| formula | space group | system | functional | result | experimental value |
|---|---|---|---|---|---|
| L12 Ir₃Ti | - | 8 GPa | r2SCAN meta-GGA | mean atomic volume 13.9 Å³/atom | Ir3Ti (Pm-3m) at ambient pressure: volume 14.21 Å³/atom (diffraction) |
| RhSnTe | P2₁/c | -1.5% (010) biaxial strain | r2SCAN meta-GGA | E_strained − E_unstrained 6.806 meV per atom; mean biaxial stress (tension positive) -3.214 GPa | - |